Simulation summary

crystal & symmetry & system & method & remark & result & measured \\
\hline
ordered Mg$_{0.5}$Zn$_{0.5}$O & P3m1 & under an applied pressure of 10 GPa & HSE06@PBE & - & calculated minimum direct energy gap 3.447 eV & Mg0.5Zn0.5O (alloy, P63mc): band gap = 4.5 eV (film) \\
TiNbGe2 & Cmmm & at 10 GPa & MACE-MPA-0 (machine-learned potential) & - & average volume per atom 15.6 Å3/atom & - \\
YInN$_2$ & P2$_1$/m & - & DFT-PBE & doubtful: it includes the strain energy of another functional's geometry & energy relative to the ordered Cmmm structure 1.759 meV atom⁻¹ & - \\
Li$_2$TaSbO$_6$ & R3 & (0001) in-plane biaxial strain of +0.5% & PET-OMAD-S (machine-learned potential) & - & average volume per atom 10.5 Å3/atom & - \\
Ga3In2Sb5 & Imm2 & - & PET-MAD-S 1.6 (machine-learned potential) & - & enthalpy of formation -0.22 eV per atom & - \\
Gd$_2$GeMoO$_8$ & I$\bar{4}$ & - & PBE+U & - & average volume per atom 12.7 Å3/atom & - \\
Cd4TiCaSb4 & P2/m, no. 10 & uniaxial strain ∥ [010]: -2.4% & DFT-PBEsol & - & unit-cell parameter a 7.266 Å; lattice constant b 4.606 Å; c lattice constant 7.719 Å; ρ$_{calc}$ 6.587 g cm⁻³; average distance from each atom to its closest neighbor 2.883 Å; shortest Ca nearest-neighbour distance 3.155 Å & - \\
HgGeSe$_2$ & Pmn2$_1$ & (001) in-plane biaxial strain of +1.2% & DFT-PBEsol & doubtful: the k-points may have missed a band edge, or a crossing of bands & effective mass of electrons 0.31 m₀ & - \\
Mn$_3$Co & P4/mmm & - & vdW-DF-C09 & doubtful & average volume per atom 11.1 Å3/atom & - \\
beta-molybdenum disilicide & - & (0001) in-plane biaxial strain of +1% & DFT (r2SCAN) & - & strain energy 3.436 meV atom⁻¹; mean in-plane stress σ$_∥$ (positive = tensile) 4.173 GPa & - \\
ordered NiGe$_{0.5}$Si$_{0.5}$ & Pmc2$_1$ & (001) in-plane biaxial strain of -1.2% & MACE-MPA-0 (machine-learned potential) & - & strain energy 2.136 meV atom⁻¹; mean in-plane stress σ$_∥$ (positive = tensile) -2.233 GPa & - \\
Ni$_2$ZnGe & Fm$\bar{3}$m & under an applied pressure of 6 GPa & DFT (r2SCAN) & - & DOS within ~0.2 eV of E$_F$ 0.423 states/eV per atom; mean Fermi speed 7.097 10⁵ m/s & - \\
MoSeTe & P-6m2 & +3.6% biaxial strain in the (0001) plane, other dimensions held & GLLB-SC & - & calculated bandgap energy 0.27 eV & - \\
TaSbO5 & Pm & - & DFT-PBEsol & - & enthalpy of formation -1.93 eV per atom & - \\
Zn4TeSe3 & P-43m & - & DFT-PBEsol & doubtful & mean electronic dielectric constant ε$_∞$ 8.151; long-wavelength index of refraction (isotropic average) 2.855 & - \\
ZrGeO$_4$ (zirconium germanate) & Pmn2$_1$ & (100) in-plane biaxial strain of -1.5% & MS2 & - & harmonic mean of the directional hole effective masses 1.735 m₀; strain energy 6.105 meV atom⁻¹; mean in-plane stress σ$_∥$ (positive = tensile) -5.664 GPa & - \\